compound	symmetry	system	method	result	observed
CsCl-type CsBr	Pm-3m	-	r²SCAN	formation enthalpy -2.13 eV atom⁻¹	formation enthalpy -405.8 kJ/mol (298.15 K, evaluated thermochemical data)
tetragonal YInN₂	P4/mmm, tetragonal	-	WC	electronic DOS g(EF) 0.020 states/eV per atom	-
monoclinic cadmium metatantalate (CdTa₂O₆)	C2/m, monoclinic	-	GGA-PBEsol	average of the 4 shortest interatomic distances from the Ta site 1.915 Å	-
trigonal ordered Si₀.₅Sn₀.₅	P3̄m1, trigonal	-	revTPSS	electronic DOS in a window of about ±0.2 eV centered on the Fermi energy 0.295 states/eV per atom	-
monoclinic ordered Ta₀.₅Nb₀.₅P	Cm, monoclinic	-	GGA-PBEsol	cell volume per atom 15.6 Å^3/atom	-
monoclinic In₂GaAl₃P₆	Cm, monoclinic	+2% uniaxial strain along [010]	r²SCAN+rVV10	calculated minimum vertical band gap 1.827 eV	-
hexagonal PbHgS₂	P6̄m2, hexagonal	-	rVV10	cell volume per atom 33.0 Å^3/atom	-
La2MgIn9	P-3m1	-3% biaxial strain in the (0001) plane	r²SCAN+rVV10	electronic DOS in a window of about ±0.4 eV centered on the Fermi energy 0.423 states/eV per atom	-
BiSbTe3	P3m1	+3% uniaxial strain along [11-20]	MACE-MPA-0+D3(BJ) (machine-learned potential)	cell volume per atom 32.9 Å^3/atom	-
hexagonal-diamond germanium	P6₃/mmc, hexagonal	-	GFN1-xTB (tight binding)	cell volume per atom 24.3 Å^3/atom	Ge (Fd-3m): volume 22.63 Å³/atom (298 K, diffraction)
cubic lead(II) zirconate	-	-	GGA-PBEsol	cell volume per atom 14.2 Å^3/atom	PbZrO3 (Pbam): volume 14.25 Å³/atom (300 K, diffraction)
WVS₂Te₂	-	2D slab	GGA-PBE	magnetic moment 0.06 Bohr magnetons per atom	-